LiCa3Ni8O16 (Pm)
functional: r²SCAN
ρ: 5.35 g/cm^3
energy relative to competing phases: 23 meV per atom
cohesive energy: 4.84 eV atom⁻¹
DOS at EF: 0.12 per eV per atom

Ta2Os3IrZn2 (Pn-3m), gap: HSE06
functional: r2SCAN, with independent particles
film thickness required to reach an optical density of 3 at 193 nm: 40 nm
film RI at 193 nm: 1.52
Im(ñ) of the film at 193 nm: 2.70

LaY2Mg (R-3m), spin-orbit: if heavy
functional: anisotropic Eliashberg theory in r2SCAN
r2SCAN superconducting critical temperature from the anisotropic Eliashberg equations with any spin–orbit coupling (SOC) correction applied: 2.6 K

ordered Hf1.5Zr0.5B3 (Amm2), spin-orbit: if heavy
functional: the Boltzmann equation for a metal (on r2SCAN's electron-phonon coupling, with PBEsol's spin-orbit correction)
intrinsic (phonon-limited) resistivity ρe-ph at T = 300 K (r²SCAN plus SOC correction, if any): 15.19 micro-ohm cm
lowest principal resistivity ρ_min at 300 K (phonon scattering only): 11.56 micro-ohm cm
resistivity anisotropy ρ_max/ρ_min: 1.62
electron MFP at 300 K (r²SCAN, incl. SOC correction if any): 12.8 nm
Drude relaxation time at 300 K (r2SCAN, with any spin-orbit correction): 18.8 fs
electrical resistivity of a square nanowire 8 nm wide at 300 K (r2SCAN, with any SOC correction): 21.7 micro-ohm cm

Ag (Cmcm)
functional: r²SCAN
V/N: 17.5 Å³ per atom
experimental value: Ag (Fm-3m): volume = 17.05 Å³/atom (293 K, diffraction)

MgMnAl2O6 (R3)
functional: r2SCAN+U
modulus of rigidity: 139 GPa
elastic modulus (E): 345 GPa

MgF2 (Pbcn), (111) surface
functional: r²SCAN
surface energy: 0.83 J/m²

BeCoAlO4 (P4122)
functional: r2SCAN+U
net spin moment: 0.00 μB/atom

BaPrCuS3 (Cmcm)
functional: r2SCAN+rVV10
remark: 4f moments left out
net spin moment: 0.00 μB/atom

Cu7Zn2Al (Cmmm)
functional: r²SCAN
V/N: 12.1 Å³ per atom

ZnHfN2 (P3m1), temperature: 300, grain: 20
functional: r²SCAN
lattice thermal conductivity along the most conductive direction at 300 K (BTE, r2SCAN): 9.80 W/(m K)
isotopically pure average lattice thermal conductivity at 300 K (r2SCAN, BTE): 9.08 W/(m K)
four-phonon scattering rate of heat-carrying phonons normalized to their total rate at 300 K (Boltzmann equation, r2SCAN functional): 9.1 %
phonon MFP at 50% of cumulative κL at 300 K from the Boltzmann transport equation with r2SCAN: 36.2 nm
κph,a (300 K, r2SCAN BTE): 9.80 W/(m K)
κph(300 K) parallel to b from the Peierls–Boltzmann equation at the r²SCAN level: 9.80 W/(m K)

ordered SnTe0.2S0.8 (Cc), temperature: 300
functional: r2SCAN+rVV10
lattice thermal conductivity along the most conductive direction at 300 K (BTE, r2SCAN): 1.85 W/(m K)
isotopically pure average lattice thermal conductivity at 300 K (r2SCAN, BTE): 1.21 W/(m K)
four-phonon scattering rate of heat-carrying phonons normalized to their total rate at 300 K (Boltzmann equation, r2SCAN functional): 8.5 %
phonon MFP at 50% of cumulative κL at 300 K from the Boltzmann transport equation with r2SCAN: 38.6 nm
κph,a (300 K, r2SCAN BTE): 1.23 W/(m K)
κph(300 K) parallel to b from the Peierls–Boltzmann equation at the r²SCAN level: 0.64 W/(m K)

Ca8Pd (Fm-3m)
functional: r²SCAN
minimum plasma energy over polarizations: 3.44 eV
principal plasma energy ratio ħω_p,mid/ħω_p,max: 1
flat-surface solar absorptance: 25 %
light transmittance τv of a layer of thickness 10 nm under daylight illumination: 65 %
LSPR quality factor −ε′/ε″ (λ = 633 nm): 2.15
spectral reflectance at 633 nm: 78 %

zinc blende AlSb
functional: r2SCAN with independent particles and HSE06's gap, where absorption reaches 1 per μm
remark: by direct transitions alone, 0.98 eV above the indirect gap
photon energy at which the absorption coefficient reaches 1 μm⁻¹: 2.69 eV

Si2B (I41/amd)
functional: r²SCAN
modulus of rigidity: 72 GPa
elastic modulus (E): 180 GPa

Hg2Ge2O7 (Fd-3m)
functional: r2SCAN+rVV10
ΔHf: -1.03 eV atom⁻¹

RbKFe2Si2O8 (P21)
functional: r2SCAN+U+rVV10
net spin moment: 0.00 μB/atom

RbAlO2 (Pbca), temperature: 300
functional: Boltzmann equation in r2SCAN
mean fractional phonon linewidth ⟨Γ/ω⟩ at T = 300 K from r²SCAN: 6.3 %
relative coherence contribution to the lattice thermal conductivity at 300 K (r2SCAN): 54 %

Zr3Pt3Sb4 (I-43d)
functional: AMSET without the carriers' screening of phonons (r2SCAN's bands fitted to HSE06's, with spin-orbit coupling)
μe (AMSET, 300 K): 129 cm² V⁻¹ s⁻¹
maximum n-type power factor at 300 K (AMSET): 21.9 μW/(cm K²)
n-type Seebeck coefficient S (10¹⁹ cm⁻³, 300 K, AMSET): -284 uV/K
peak n-type ZT at 300 K with an assumed lattice thermal conductivity: 0.47
AMSET electron mobility along the second-best axis at 300 K: 129 cm² V⁻¹ s⁻¹
Fröhlich scattering rate for electrons in the pristine material at 300 K: 22.4 per ps

Cd3BeS4 (I-42m)
functional: HSE06
highest principal lattice thermal conductivity at 300 K from the Peierls–Boltzmann equation with the HSE06 hybrid functional: 7.64 W/(m K)

Pb4La2O7 (P-1)
functional: an independent-particle absorption spectrum (r2SCAN, shifted to HSE06's gap)
calculated absorption onset offset E_onset − Eg: 0.09 eV
589 nm birefringence: 0.103
real part of the complex refractive index at 589 nm: 2.24

Li3Y4MgSn4Bi4 (P-42m)
functional: r2SCAN+rVV10
V/N: 25.4 Å³ per atom

TlNbI3Br2Cl(110) (P1)
functional: r2SCAN+rVV10
remark: may be polar
surface energy: 0.20 J/m²

Cu2HfSe3 (C2/m), temperature: 300
functional: r2SCAN+rVV10
κL,c(300 K) from DFT (r2SCAN) + phonon BTE: 1.24 W/(m K)